First-principles data

crystal  space group  case  functional  remark  result  expt.
monoclinic O10Ta3V  No. 6  -3% uniaxial strain along [010], other dimensions held  DFT-PBE  doubtful: the cells may differ in a second way, such as a distortion that only some of them made, so their differences needn't come from the stated change  energy relative to the unstrained structure 14.32 meV atom⁻¹; stress along the uniaxial loading direction (positive for tension) -10.24 GPa  -
tetragonal ordered Ge0.25Si0.75  No. 115  -1.5% biaxial strain in the (100) plane  GFN1-xTB (tight binding)  -  lowest zone-centre optic mode frequency (negative when imaginary) 93.24 cm⁻¹  -
rhombohedral CdMn3Te4  No. 160  +0.8% biaxial strain in the (0001) plane  mBJ  -  calculated band gap 0.77 eV  -
tetragonal AlO4Ta  No. 113  -  DFT-HSE06  -  calculated minimum direct energy gap 5.214 eV  -
cubic GaIrLi2  No. 216  -  rSCAN  -  calculated band gap 0.00 eV  -
rhombohedral AgZn  No. 166  -  DFT-PBE  -  mean density of states in a window of roughly ±0.2 eV centred on EF 0.281 states/eV per atom  -
cubic O2Zr  No. 225  on the lattice of CeO2  PET-OMat-S (machine-learned potential)  -  lowest zone-centre optic mode frequency (negative when imaginary) -157.0 cm⁻¹  -
PbCdS2  P4/mmm  on the lattice of SnCdS2  LDA (VWN)  -  mean density of states in a window of roughly ±0.2 eV centred on EF 0.151 states/eV per atom; average vF 6.371 10⁵ m/s  -
SrCeO3  P3m1  -  DFT-PBE  -  calculated band gap 1.86 eV  -
fcc Ir  -  -  DFT-PBE  -  volume per atom 14.5 Å³/atom  volume = 14.15 Å³/atom (diffraction)
MoSe2Te2Zr  -  2D sheet, on the lattice of ZrVSe2Te2  DFT-PBE  -  calculated band gap 0.00 eV  -
rhombohedral ordered Hf0.4Zr0.2Ti0.4N  No. 160  -  PET-OMat-S (machine-learned potential)  -  enthalpy of formation -1.77 eV atom⁻¹  -